Simulation summary

Task: estimate the OFR2 result for barium tungstate (BaWO4) in Cmcm, #63.
Answer: calculated band gap 2.11 eV

Task: estimate the LAK result for NaBaAgHfS4 in P-42c, #112.
Answer: median energy of the optical transitions 6.341 eV

Q: What does DFT (PBEsol) give for YbMnSb2 in P4/nmm, #129 (parallel (FM) spin order)?
A: The lattice constant a is 4.201 Å, the lattice constant c is 9.869 Å, the density is 8.993 g/cm³ and the mean distance to the nearest neighbour is 2.859 Å.
Experimentally, YbMnSb2 (tetragonal HfCuSi2 type, P4/nmm) has a = 4.322, c = 10.828 Å (single crystal, 300 K, single-crystal X-ray diffraction).

Task: estimate the PET-MAD-S 1.6+D3(BJ) (machine-learned potential) result for C11H6ClO3P in P-1, #2 (pressure: 3 GPa).
Answer: lowest optical phonon at the zone centre (negative if imaginary) 66.16 cm⁻¹

Q: What does r²SCAN+D3(BJ) give for C7H4BrNS in P21, #4 (pressure: 1.5 GPa)?
A: The volume is 11.3 Å³ per atom.

Q: What does HISS give for ZrRuCoGa in F-43m, #216 (remark: doubtful)?
A: The calculated smallest direct gap is 0.597 eV.

Task: estimate the WC result for Cu3Mg in Pm-3m, #221.
Answer: density of states within about 0.2 eV of the Fermi level 0.311 states/eV per atom

Task: estimate the hybrid DFT (HSE06) result for MgY2Se4 in I-4, #82 (in the unit cell of MgIn2Se4).
Answer: mean distance to the nearest neighbour 2.574 Å and mean distance from the Y site to its 4 nearest neighbours 2.682 Å

Q: What does r²SCAN+SOC give for Ta2TiMoSi4 in Pmm2, #25 (ε = +1% along [010], all other strain components zero)?
A: The density of states within about 0.2 eV of the Fermi level is 0.402 states/eV per atom, the energy relative to the unstrained cell is 1.708 meV/atom and the uniaxial stress, positive in tension is 3.497 GPa.

Q: What does PET-OMat-S (machine-learned potential) give for AgAu5Ga2Bi2 in P3m1, #156 (remark: without LO-TO splitting)?
A: The highest zone-center phonon is 167 cm⁻¹.

Q: What does DFT (PBEsol) give for HfV3O6 in R-3, #148 (under biaxial strain of -0.8% in the (0001) plane)?
A: The volume is 11.6 Å³ per atom.

Q: What does DFT (r2SCAN) give for Zn3NbAu4 in P4/mmm, #123?
A: The bulk modulus is 149 GPa.

Task: estimate the hybrid DFT (HSE06) result for CuAl3P2Te2 in P-4m2, #115.
Answer: volume 23.8 Å³ per atom

Task: estimate the SCAN+rVV10 result for Ag2CuAl in P4/mmm, #123.
Answer: formation energy -0.08 eV per atom

Task: estimate the rVV10 result for C6H22Br4N2Sn in P-1, #2 (pressure: 2 GPa) (remark: without LO-TO splitting).
Answer: highest zone-center phonon 3118 cm⁻¹

Q: What does DFT (PBEsol) give for Mo2Hf2C3 in R3m, #160?
A: The volume is 12.4 Å³ per atom.